According to r2SCAN, rhombohedral perovskite PrAlO3 has a bulk modulus of 206 GPa.
According to B3LYP, eitelite Na2Mg(CO3)2 has a calculated E_g^dir of 6.93 eV.
According to revTPSS, orthorhombic CuSe3Br in Pmna has a C33 of 52.1 GPa, a C44 of 13.2 GPa and a C66 of 9.2 GPa.
According to OFR2, C15 ZrCr2 has a V/N of 15 Å^3/atom. Measurements on ZrCr2 (Fd-3m) find a volume of 15.65 Å³/atom (diffraction).
According to RPBE, P-phase NaNbO3 in Pbcm has a calculated band-gap energy of 2.6 eV. Experimentally, it has a band gap of 3.4 eV (photoconductivity).
At the HSEsol level, tetragonal PtHg2 in P4/mmm shows a lattice constant a of 4.697 Å and a lattice constant c of 2.930 Å. In experiments on it, a = 4.687, c = 2.913 Å (diffraction).
At the LAK level, orthorhombic IrSe2 in Pnma shows a V/N of 21 Å^3/atom. As measured, IrSe2 (Pnma) has a volume of 19.35 Å³/atom (diffraction).
At the r2SCAN level, FeB-type YNi in Pnma shows a V/N of 20 Å^3/atom. Measurements on it find a volume of 20.34 Å³/atom (diffraction).
At the vdW-DF-cx level, 1T-NiTe2 in P-3m1 shows a local spin moment on Ni of 0.00 μB.
At the r2SCAN+D3 level, CuHg(SeO3)2 in P21/c (remark: in its own antiferromagnetic order) shows a net spin moment of 0.0 Bohr magnetons per atom.
At the PBEsol level, tetragonal URu2Si2 in I4/mmm (remark: without LO-TO splitting) shows a highest phonon wavenumber at q = 0 (without LO–TO splitting) of 465 1/cm. As measured, it has a highest zone-centre phonon of 429.1 cm⁻¹ (body-centred tetragonal, single crystal, inelastic neutron scattering).
At the HSE06 level, monoclinic TlAsS2 in P21/c (using the r2SCAN-rVV10 relaxed structure) shows a calculated E_g^dir of 2.39 eV. In experiments on it, the band gap is 1.8 eV (lorandite).
According to r2SCANh, tetragonal Sr2CdGe2OS6 in P-421m has a V/N of 24 Å^3/atom.
According to PBE+D3, β-Mo2N has a bulk modulus of 317 GPa. As measured, Mo2N (phase not stated) has a bulk modulus of 301 GPa.
According to PBE, green phase BaYb2CuO5 has a lattice constant a of 12.132 Å, a unit-cell parameter b of 5.634 Å and a lattice constant c of 7.234 Å. Experimentally, it has a = 12.065, b = 5.615, c = 7.057 Å (diffraction, on the paper's own axes).
At the PBE0 level, beta-Ag8SnSe6 (remark: it relaxed far from the starting structure) shows a calculated band-gap energy of 1.3 eV. As measured, it has a band gap of 0.82 eV.
At the BEEF-vdW level, Mn3O4 in I41/amd shows a lattice constant a of 5.795 Å and a lattice constant c of 9.716 Å. In the lab, Mn3O4 (I41/amd) shows a = 5.76, c = 9.41 Å (hausmannite).
According to optB88-vdW, hexagonal Sc3In in P63/mmc has a V/N of 23 Å^3/atom. Experiment gives it a volume of 23.13 Å³/atom (diffraction).
At the BLYP level, A15 Nb3Sn in Pm-3n shows a net spin moment of 0.0 Bohr magnetons per atom.
According to HSEsol, Heusler Ru2TiSn in Fm-3m has a calculated band-gap energy of 0.7 eV.
At the vdW-DF2 level, MgCu2-type CaAl2 shows a lattice constant a of 8.068 Å. Measurements on it find a = 8.04 Å (C15 (Cu2Mg type), diffraction).
At the HSE06 level, tetragonal K2Ce(PO4)2 in I41/amd shows a V/N of 16 Å^3/atom. Experiment gives it a volume of 15.86 Å³/atom (diffraction).
According to vdW-DF-cx, alpha-Co in P63/mmc has a V/N of 10 Å^3/atom. As measured, it has a volume of 11.08 Å³/atom (diffraction).
At the AM05 level, face-centered cubic Au shows a bulk modulus of 172 GPa. As measured, Au (Fm-3m) has a bulk modulus of 171 GPa.
According to r2SCAN, post-perovskite CaPtO3 has a V/N of 11 Å^3/atom. Experimentally, CaPtO3 (Cmcm) has a volume of 11.40 Å³/atom (diffraction).
According to PET-OMATPES (a learned potential that was trained on r2SCAN), at its own relaxed structure and not DFT's, rock-salt LaS in Fm-3m has an enthalpy of formation of -2.4 eV/atom. In experiments on it, the formation enthalpy is -472.4 kJ/mol, or -2.448 eV/atom (cubic, 298 K).
According to vdW-DF3-opt2, zinc-blende SiC has a V/N of 10 Å^3/atom. Experimentally, it has a volume of 10.35 Å³/atom (diffraction).
At the r2SCAN+rVV10 level, monoclinic Na2B8O13 in P21/c shows a cohesion energy of 6.49 eV/atom.
At the PBE+D3 level, sulvanite Cu3VS4 in P-43m shows a V/N of 19 Å^3/atom. In the lab, it shows a volume of 19.59 Å³/atom (diffraction).
At the revPBE level, Heusler Co2TiAl in Fm-3m shows a lattice constant a of 5.866 Å. In the lab, Co2TiAl (Fm-3m) shows a = 5.846 Å (L21 Heusler, polycrystal, X-ray Debye-Scherrer).
At the revTPSS level, hexagonal close-packed Zn (remark: without LO-TO splitting) shows a highest phonon wavenumber at q = 0 (without LO–TO splitting) of 186 1/cm. Measurements on Zn (P63/mmc) find a highest zone-centre phonon of 4.57 THz, or 152 cm⁻¹ (hcp, 80 K, Γ3+ mode).
At the PBE+D3 level, orthorhombic BaHgS2 in Pmc21 shows a lattice constant a of 4.203 Å, a unit-cell parameter b of 14.342 Å and a lattice constant c of 7.320 Å. Experimentally, BaHgS2 (Pmc21) has a = 4.217, b = 14.409, c = 7.335 Å (296 K, diffraction, on the paper's own axes).